Crystal, Space group, Case, measured, Method, Remark, Result
La2GeI2, R-3m, -, -, r2SCAN+rVV10, -, calculated smallest direct gap 0.602 eV
ordered CdSe₀.₂₅Te₀.₇₅, P3m1, "+2% biaxial strain parallel to (0001), zero out-of-plane strain", -, PW91, -, calculated band gap 0.3 eV
C15 TaV2, Fd-3m, +1.6% uniaxial strain along [111], "unstrained TaV2 (C-15, Fd-3m): band gap = 0 eV (a metal, no gap)", r2SCAN+rVV10, -, calculated band gap 0.0 eV
Nb₂Te₅, Cmmm, -, -, DFT-PBEsol, -, density of states within about 0.2 eV of the Fermi energy 0.717 states/eV per atom
ordered Ge₀.₅Si₀.₅O₂, P2₁/c, "ε_[001] = +0.75%, uniaxial", -, HSE06@PBE, -, calculated smallest direct gap 5.061 eV
MgCu₂Se₂, P4̄m2, -, -, DFT-PBEsol, doubtful, G_VRH 21.85 GPa; Hill Young's modulus E_H 59.28 GPa; elastic stiffness constant C11 106.4 GPa; elastic stiffness constant C12 50.75 GPa; elastic stiffness constant C13 56.04 GPa; elastic stiffness constant C33 84.48 GPa
Ti4Nb4C5, Cm, +2.4% biaxial strain in the (001) plane, -, DFT-PBEsol, -, atomic volume 13 Å^3/atom
HgPSeS₂, -, freestanding sheet, -, DFT-PBE, -, ionization potential (IP) 5.9 eV
TaNbO5, Pmc21, +0.75% uniaxial strain along [010], -, HSE06@PBE, -, calculated band gap 4.5 eV
NbNiAl, Amm2, -, -, DFT-PBE, -, largest atomic spin magnetic moment 0.000 μB
H₂FeO₂, -, "freestanding sheet, biaxial in-plane strain ε = -1%", -, r2SCAN+rVV10, -, largest atomic spin magnetic moment 3.678 μB
CaGa₂Si₂O₈, P3̄c1, -, -, vdW-DF-cx, doubtful: it includes the strain energy of another functional's geometry, E_f -2.6 eV/atom
brannerite-type ZnV₂O₆, -, -, "band gap = 2.09 eV (powder, diffuse reflectance)", DFT-PBEsol, -, calculated band gap 2.1 eV
BiSbTe₃, -, freestanding sheet, -, PBEsol+D3(BJ), -, electron affinity χ 4.2 eV
Pb5SnO6, -, sheet, -, HSE06@PBE, doubtful, ionization potential (IP) 4.9 eV
2H-AuAlO₂, P6₃/mmc, -1% isotropic strain within the (0001) plane, -, DFT-PBEsol, -, calculated smallest direct gap 1.717 eV
tetragonal TaRu, -, -, -, r2SCAN+rVV10, -, density of states within about 0.2 eV of the Fermi energy 0.915 states/eV per atom; mean Fermi velocity ⟨v_F⟩ 5.148 10⁵ m/s
Ba₂ZrPbO₆, P4/mmm, -1.5% isotropic strain within the (001) plane, -, PET-OMAD-S+D3(BJ) (machine-learned potential), -, energy difference ΔE with respect to the unstrained lattice 6.754 meV/atom; average in-plane stress (σ_xx + σ_yy)/2 (tensile > 0) -5.012 GPa
orthorhombic MgGeN₂, Pna2₁, +1% isotropic strain within the (100) plane, -, PBE+D3, -, atomic volume 12 Å^3/atom
CuSn4, Ccce, +1.5% biaxial strain in the (010) plane, -, PET-MAD-S 1.6 (machine-learned potential), doubtful, atomic volume 25 Å^3/atom
Sr₃Fe₂O₅Cl₂, I4/mmm, at the lattice parameters of Sr₃Fe₂O₅Br₂, -, PBE+D3(BJ), -, total magnetic moment per atom 0.7 μ_B/atom
HfNbTi₂O₈, Cmmm, -, -, DFT-HSE06, -, largest atomic spin magnetic moment 0.329 μB
Ta₂NbPSe₁₀, Pmm2, -, -, DFT-PBEsol, -, atomic volume 25 Å^3/atom
FeNi4, C2/m, "+1.6% uniaxial strain along [100], other dimensions held", -, EAM (force field), -, energy difference ΔE with respect to the unstrained lattice 2.537 meV/atom; uniaxial stress (tension positive) 4.754 GPa